{"compound": "Ga2TeSe", "space_group": "P-6m2", "method": "SevenNet-0+D3(BJ) (machine-learned potential)", "shear modulus (Hill average) [GPa]": 11.92, "Young's modulus (Hill average) [GPa]": 31.12, "elastic constant C11 [GPa]": 60.91, "elastic constant C12 [GPa]": 27.38, "elastic constant C13 [GPa]": 11.48, "elastic constant C33 [GPa]": 33.72}
{"compound": "orthorhombic V2W2CN3", "space_group": "Pmm2", "system": "+2% equibiaxial strain in (001), other strain components zero", "method": "PBEsol", "mean distance to the nearest neighbour [Å]": 2.129, "shortest distance from W to its first shell of neighbours [Å]": 2.110, "longest distance from W to its first shell of neighbours [Å]": 2.181}
{"compound": "monoclinic Ga2Al3Sb5", "space_group": "Cm", "method": "PBE", "volume [Å³/atom]": 30.2}
{"compound": "cubic ZrSiO4", "space_group": "F-43m", "method": "PET-OMat-S (machine-learned potential)", "volume [Å³/atom]": 23.8, "measured": "ZrSiO4 (I41/amd): volume = 10.91 Å³/atom (diffraction)"}
{"compound": "hexagonal MoRu", "space_group": "P-6m2", "system": "+1.6% (0001) biaxial strain", "method": "PBEsol", "volume [Å³/atom]": 14.6}
{"compound": "L10 CoPd", "system": "+2% equibiaxial strain in (001), other strain components zero", "method": "MACE-MPA-0 (machine-learned potential)", "energy relative to the unstrained cell [meV/atom]": 11.80, "mean in-plane stress, positive in tension [GPa]": 6.708}
{"compound": "monoclinic Zn2GeSiN4", "space_group": "P21", "method": "PBE", "remark": "doubtful: it includes the strain energy of another functional's geometry", "formation energy [eV/atom]": -0.43}
{"compound": "Al3Fe", "space_group": "Pm-3m", "method": "r2SCAN", "remark": "doubtful", "density of states within about 0.2 eV of the Fermi level [states/eV per atom]": 0.636, "mean Fermi velocity [10⁵ m/s]": 4.231, "shear modulus (Hill average) [GPa]": 78.85, "Young's modulus (Hill average) [GPa]": 199.7, "elastic constant C11 [GPa]": 210.5, "elastic constant C12 [GPa]": 108.7, "measured": "Al3Fe (C2/m): Young's modulus = 130 GPa"}